Q: What does PET-MAD-S 1.6 (machine-learned potential) give for rhombohedral LiNbO3 in R3c, rhombohedral?
A: The volume is 11 Å3/atom.
In the lab, it shows a volume of 10.55 Å³/atom (diffraction).